{"formula": "Fe2Pt3Pd3", "sg": "P4mm", "xc": "EAM (force field)", "remark": "without LO-TO splitting", "highest optical phonon frequency at Γ [cm⁻¹]": 224}
{"formula": "NaInSe2", "sg": "R-3m", "case": "+2.4% uniaxial strain along [1-100]", "xc": "revPBE+D3(BJ)", "remark": "without LO-TO splitting", "highest optical phonon frequency at Γ [cm⁻¹]": 214}
{"formula": "cubic ZrC", "case": "at 15 GPa", "xc": "PBE", "remark": "without LO-TO splitting", "highest optical phonon frequency at Γ [cm⁻¹]": 474, "lab value": "ZrC (Fm-3m) at ambient pressure: zone-centre TO phonon 13 THz (zone-centre optical mode, TO and LO not distinguished)"}
{"formula": "La2NP", "sg": "R-3m", "case": "-0.5% biaxial strain in the (0001) plane", "xc": "PBE", "remark": "without LO-TO splitting", "highest optical phonon frequency at Γ [cm⁻¹]": 349}
{"formula": "ordered WSe0.5Te1.5", "case": "atomically thin sheet, +0.75% uniaxial strain in its plane, at right angles to a shortest lattice vector", "xc": "PBE", "remark": "without LO-TO splitting", "highest optical phonon frequency at Γ [cm⁻¹]": 259}
{"formula": "zinc-blende Si0.5Ge0.5", "sg": "F-43m", "case": "-0.5% biaxial strain in the (001) plane", "xc": "PBEsol", "remark": "without LO-TO splitting", "highest optical phonon frequency at Γ [cm⁻¹]": 410, "lab value": "Si0.5Ge0.5 (diamond-type random alloy, Fd-3m): highest zone-centre phonon 490 cm⁻¹ (film, 300 K, Raman scattering)"}
{"formula": "Sc2InGaN4", "sg": "Pmmm", "xc": "PBEsol", "remark": "without LO-TO splitting", "highest optical phonon frequency at Γ [cm⁻¹]": 618}
{"formula": "GaBP2", "sg": "P3m1", "xc": "PBE+D3(BJ)", "remark": "without LO-TO splitting", "highest optical phonon frequency at Γ [cm⁻¹]": 712}